Computed values

Calculations on La2F3Br3 [P-6] with PET-MAD-S 1.6 (machine-learned potential) (remark: without LO-TO splitting) yield a highest-frequency Γ mode without LO–TO splitting of 339 cm-1.

Calculations on fluorite-type CoSi2 (+1% uniaxial strain along [111], other dimensions held) with GGA-PBE (remark: without LO-TO splitting) yield a highest-frequency Γ mode without LO–TO splitting of 325 cm-1.

Calculations on GaInN2 [P-4m2] with GGA-PBEsol (remark: without LO-TO splitting) yield a highest-frequency Γ mode without LO–TO splitting of 612 cm-1.

Calculations on ZrSrO2Te [P4/mmm] with GGA-PBE (remark: without LO-TO splitting) yield a highest-frequency Γ mode without LO–TO splitting of 331 cm-1.

Calculations on Nb2PbBaO6 [P4/mmm] with MACE-MPA-0 (machine-learned potential) (remark: without LO-TO splitting) yield a highest-frequency Γ mode without LO–TO splitting of 442 cm-1.

Calculations on Cd2CaAs2 [P-3m1] (-1.5% biaxial strain in the (0001) plane, other dimensions held) with PBEsol+D3 (remark: without LO-TO splitting) yield a highest-frequency Γ mode without LO–TO splitting of 204 cm-1.

Calculations on AlGa5P6 [C222] (+2.4% biaxial strain in the (001) plane) with r²SCAN (remark: without LO-TO splitting) yield a highest-frequency Γ mode without LO–TO splitting of 435 cm-1.

Calculations on Pb2SeTe [R-3m] (+1% biaxial strain in the (0001) plane) with LDA (remark: without LO-TO splitting) yield a highest-frequency Γ mode without LO–TO splitting of 125 cm-1.

With LDA, we obtain for a nanosheet of GeBi2Te4 (+1.6% biaxial strain in its plane) (remark: without LO-TO splitting) a highest-frequency Γ mode without LO–TO splitting of 176 cm-1.

Calculations on AgAl3 [P4/mmm] with PET-OMat-S (machine-learned potential) (remark: without LO-TO splitting) yield a highest-frequency Γ mode without LO–TO splitting of 294 cm-1.

With PBE+D3(BJ), we obtain for WS2 [P63/mmc] (+2% biaxial strain in the (0001) plane) (remark: without LO-TO splitting) a highest-frequency Γ mode without LO–TO splitting of 428 cm-1. When WS2 (P63/mmc) is measured, the highest zone-centre phonon is 438 cm⁻¹ (at 300 K, by infrared reflectance, on a pressed pellet).

Calculations on Fe7NiN2 [P4/mmm] with SevenNet-l3i5 (machine-learned potential) (remark: without LO-TO splitting) yield a highest-frequency Γ mode without LO–TO splitting of 448 cm-1.